1. CuFSrTe [P4/nmm, No. 129], (102) surface plane: r²SCAN+rVV10 ionization potential 3.54 eV
2. MgGaAlTe4 [I-4]: r²SCAN lattice thermal conductivity in r2SCAN at 300 K in the best direction 6.21 W/(m K)
3. Hf$_3$O$_8$Ti [Fmm2, No. 42]: r²SCAN energy of formation -3.65 eV per atom
4. AlGeZr$_4$ [I422, No. 97]: linear response in PBEsol electron-phonon coupling λ 0.38
5. BaPbRh [C2/m, No. 12]: r²SCAN+rVV10 energy of formation -0.53 eV per atom
6. NbSi$_4$V [P2, No. 3]: r²SCAN shear modulus 153 GPa, Young's modulus 358 GPa
7. Dy$_2$Ga$_9$Ru$_3$ [Cmcm, No. 63]: r²SCAN, with independent particles film's extinction coefficient k at 365 nm 2.71, film's refractive index n at 365 nm 3.27
8. NiSi2 [Fm-3m]: r²SCAN product of λ and the phonons' mean square energy 209 meV², logarithmic mean energy of the phonons that couple in r2SCAN, with any correction for spin-orbit coupling 20.2 meV
9. CCeMo$_2$Si$_2$ [P4/mmm, No. 123]: r²SCAN volume 15.9 Å³ per atom
10. Ca2LaRuO6 [P21]: r²SCAN bulk modulus 139 GPa
11. C [Fd-3m], (111) surface: r²SCAN surface energy 6.17 J/m² [measured: surface energy = 5.5 J/m² (diamond, (111) face, cleavage plane)]
12. KNaTe [Pnma]: AMSET without the carriers' screening of phonons (r²SCAN's bands fitted to HSE06's, with spin-orbit coupling) share of polar phonons in the pure crystal's scattering of electrons at 600 K 99 %, ratio of the best axis's peak power factor with electrons at 600 K by AMSET to the worst axis's at that doping 1.1, peak power factor with electrons at 600 K by AMSET along the best axis 1.8 μW/(cm K²), conductivity with 10¹⁹ electrons per cm³ at 600 K by AMSET 33 S/cm, mobility with 10¹⁹ electrons per cm³ at 600 K by AMSET 21 cm²/(V s)
13. perovskite LaN$_3$W: r²SCAN+D4 net moment 0.00 μB per atom
14. stannite-type Cu$_2$MnS$_4$Sn: Meep, on r²SCAN with the gap of HSE06 wire-grid extinction ratio at 248 nm 27.6 dB, wire-grid transmittance at 248 nm 47 %
15. GeSe$_2$ [Pa$\bar{3}$, No. 205]: HSE06 theoretical band gap 0.00 eV [measured: GeSe2 (P21/c): band gap = 2.74 eV (at an unstated temperature)]
16. Sc3Co2In4 [P-6]: r²SCAN+rVV10 (remark: the magnetic order is undecided) largest atomic moment 1.07 μB, magnetisation 0.04 T, size of the spin polarisation at Fermi level 34 %, lead of parallel spins over the best other order -14 meV per magnetic atom